HSE06 predicts that Ir₃Co₄ (R3m, rhombohedral) has a computed energy gap of 0.00 eV. PBEsol gives RbTlZn₂P₂ (P-3m1, trigonal) a compression modulus of 44 GPa. MACE-MPA-0 (machine-learned potential) predicts that Y₄AlSb₅ (I4/m, tetragonal) has a compression modulus of 49 GPa. evGW@r2SCAN gives BeZn₃S₂Se₂ (R3m, rhombohedral) a computed energy gap of 3.64 eV. PBEsol predicts that SrMnO₃ (R-3c, rhombohedral) ((0001)-layered antiferromagnetic order) has a volume per atom of 10.7 A^3/atom. As measured, SrMnO3 (P63/mmc) has a volume of 11.64 Å³/atom (diffraction). HSE06 gives SrRuAl₂ (Cmcm, orthorhombic) (at the lattice parameters of SrNiAl₂) a computed energy gap of 0.00 eV. HISS gives C₈H₁₀N₂ (P2₁/c, monoclinic) an electron band mass of 1.43 m_e. r²SCAN predicts that Cu3GeS4 (Pmn21) has a density ρ of 4.525 g/cc, a mean nearest-neighbour distance of 2.256 angstrom, a unit-cell edge length a of 7.336 angstrom, a b of 6.374 angstrom, a c of 6.145 angstrom and a mean bond length between the Cu site and its 4 nearest neighbours of 2.274 angstrom. PBEsol+SOC gives FeZn₂InN (P4/mmm, tetragonal) (remark: not the ground state) a total magnetic moment per atom of 0.11 Bohr magnetons per atom. HSE06 gives HfPd₂Se₆ (C2/m, monoclinic) (ε_biax = -1% in the (010) plane) (remark: doubtful) a computed E_g (direct) of 0.964 eV. LDA predicts that Cr₂AuSe₄ (Fd-3m, cubic) (noncoplanar tetrahedral spin state) has a total magnetic moment per atom of 0.00 Bohr magnetons per atom. PET-OMAD-S (machine-learned potential) gives Rh₃Ru₅ (I-4m2, tetragonal) a volume per atom of 13.4 A^3/atom. HSE06 gives AlIn₂N₂P (P3m1, trigonal) (sheared by +3.38% between the [11-20] and [1-100] axes) a DOS within ~0.2 eV of E_F of 0.055 states/eV per atom. r²SCAN predicts that MoN (P6₃/mmc, hexagonal) (ε_biax = -1.5% in the (11-20) plane) (remark: doubtful) has an E_strain of 11.08 meV/atom. TASK gives Ti3C2Si (P63/mmc) (+2.25% shear strain between [11-20] and [0001]) a DOS within ~0.4 eV of E_F of 0.289 states/eV per atom. HSE06 gives AuAg₂Bi₄ (C2/m, monoclinic) a ΔE_f of 0.03 eV/atom. PET-MAD-S 1.6 (machine-learned potential) predicts that Ti₃Nb₂Ru₃ (Cmmm, orthorhombic) has a volume per atom of 15.6 A^3/atom. PBEsol predicts that LaMnSbO₆ (P312, trigonal) (ε_biax = +1% in the (0001) plane) has a volume per atom of 13.2 A^3/atom. HSE06 gives Fe₄IrPdGe₂ (P-4m2, tetragonal) (remark: doubtful: it relaxed to a cell whose proportions differ from the given one's by over 8%) a DOS within ~0.2 eV of E_F of 0.313 states/eV per atom, a spin polarisation near the Fermi level of -7.86 % and a largest on-site spin moment of 3.246 Bohr magnetons. PBEsol gives Ca5Ga4Sn (P4/mmm) a ΔE_f of -0.49 eV/atom. PBEsol+DMFT predicts that FeRh₂Ge (Fm-3m, cubic) has a computed energy gap of 0.00 eV. SCAN gives cubic antiperovskite Ca₃GeO (ε_biax = +3% in the (001) plane) a computed energy gap of 0.00 eV. Measurements on unstrained Ca3GeO (Imma) find a band gap of 0.8 eV (powder, diffuse reflectance). GAM gives La₂TiZnTa₂O₂ (P-4m2, tetragonal) a ΔE_f of -0.23 eV/atom. PBEsol predicts that ordered BeGeP₁.₅Sb₀.₅ (C2, monoclinic) (at the lattice parameters of Be₂Ge₂P₃As) has a Debye temperature Θ_D from the average sound velocity of 466.7 K. PBEsol+D3 predicts that NaCl (R3m, rhombohedral) (ε_biax = -3% in the (11-20) plane) has an electron band mass of 0.47 m_e. PBEsol gives Hf3TiO8 (Cmmm) (on the lattice of Hf3ZrO8) an electron band mass of 1.41 m_e. HSE06+D3(BJ) gives ZrSnSSe₃ (Cm, monoclinic) a volume per atom of 23.9 A^3/atom. mTASK gives In2Ga3P5 (Cm) a computed E_g (direct) of 2.469 eV. Measurements on Ga0.6In0.4P (alloy, F-43m) find an optical gap of 1.85 eV (continuous film 3-3.5 nm thick on GaP(111), ion-implanted and annealed, light absorption edge extrapolation). r2SCAN+rVV10 predicts that HfNi4Hg (F-43m) has a ΔE_f of -0.33 eV/atom. PET-MAD-S 1.6 (machine-learned potential) predicts that Pd₆PTe₂ (I4mm, tetragonal) has a lowest zone-centre optic mode frequency (negative when imaginary) of -91.44 1/cm. PBEsol+DMFT gives TaRu (P4/mmm, tetragonal) a largest paramagnetic-state d-shell local moment at long times of 0.103 Bohr magnetons, a highest instantaneous on-site magnetic moment of the d electrons of 1.502 Bohr magnetons and a quasiparticle mass enhancement factor m*/m_b of 1.079. HSE06 gives NaC9H7O7 (P-1) (-1.5% uniaxial strain along [001]) (remark: doubtful) a m_h* (harmonic average over directions) of 2.390 m_e.